PBEsol gives Ta3Ru [P4/mmm] a ρph(300 K) in the ab plane of 6.933 μΩ cm, a ρc (phonon-limited, 300 K) of 11.05 μΩ cm, an electron-phonon coupling strength λ of 0.215 and an electronic MFP λe (T = 300 K) of 16.96 nm. r2SCAN predicts that Ba2CdO3 [No. 71] has an atomic volume of 19 Å^3/atom. PBEsol predicts that chalcopyrite CuGaSe2 ((100) biaxial strain, ε = +0.5%) has a lowest zone-center optical phonon frequency (negative if imaginary) of 63.72 cm⁻¹. In experiments on Ge2Bi2Te5 (P-3m1), the formation enthalpy is -210 kJ/mol (powder, 298 K, EMF of concentration cells). rVV10 predicts that Ge2Bi2Te5 [R3m] has a formation energy of -0.2 eV per atom. RS-DDH predicts that AgSnGaF6 [No. 143] ((0001) biaxial strain, ε = +3%) has a calculated bandgap of 6.4 eV. HSE06 gives Nb5In [No. 123] an atomic volume of 18 Å^3/atom. optB88-vdW gives Rh2MnAl [No. 123] (remark: doubtful: it includes the strain energy of another functional's geometry) a formation energy of -0.6 eV per atom. r2SCAN+D3(BJ) predicts that CoAsO4 [No. 12] has a distance from arsenic to the closest atom in its first coordination shell of 1.807 Å and a longest As bond length in the first coordination shell of 1.890 Å. SevenNet-0 (machine-learned potential) predicts that K3H2Cl [No. 164] has an elastic constant C44 of 10.79 GPa, a ν_VRH of 0.251, a longitudinal acoustic velocity (polycrystalline average) of 4.172 km s⁻¹, a vt (polycrystal) of 2.406 km s⁻¹ and a Debye temperature from elastic constants of 266.6 K. HSE06 gives ordered Cd0.25Zn0.75S0.75Se0.25 [No. 160] a unit cell dimension a of 3.957 Å, a cell length c of 39.10 Å, a ρ of 4.545 g/cm³, a nearest-neighbor distance averaged over all atoms of 2.389 Å, a distance from selenium to the closest atom in its first coordination shell of 2.446 Å and a longest Se bond length in the first coordination shell of 2.469 Å. HISS gives Zr2AuAl3 [No. 166] a calculated bandgap of 0.0 eV. r2SCAN gives Mg6NiPtPd4 [No. 139] an atomic volume of 15 Å^3/atom.